Calculations on YGaN2 (P3m1) with DFT (PBEsol) yield a bulk modulus of 129 GPa.
With LAK, we obtain for BaMg2Sb2 (P-3m1) (under an applied pressure of 4.5 GPa) a harmonic average of the effective mass of holes over crystal directions of 0.280 mₑ.
Calculations on wurtzite SiGe (P6_3mc) ((0001) biaxial strain, ε = +3.6%) with Tersoff (force field) yield an average volume per atom of 22.5 Å³/atom.
Calculations on Zr2VCN2 (P3m1) (constrained to the Ti2VCN2 lattice) with optB88-vdW yield a DOS within ~0.2 eV of EF of 0.325 states/eV per atom.
Calculations on rock-salt ZrN (Fm-3m) with DFT (PBE) yield an average volume per atom of 12.1 Å³/atom. When it is measured, the volume is 11.99 Å³/atom (diffraction).
Calculations on rock-salt magnesium sulphide (Fm-3m) with PBE+D3 yield an average volume per atom of 17.5 Å³/atom. In experiments on it, the volume is 17.61 Å³/atom (diffraction).
With r2SCAN meta-GGA, we obtain for MoVC2 (R3m) a calculated electronic band gap of 0.00 eV.
With DFT (PBEsol), we obtain for InScAl2N4 (R-3m) a harmonic average of the effective mass of holes over crystal directions of 0.684 mₑ, a Voigt–Reuss–Hill shear modulus of 148.0 GPa, an E_Hill of 363.8 GPa, an elastic constant C11 of 443.7 GPa and an elastic constant C12 of 129.9 GPa.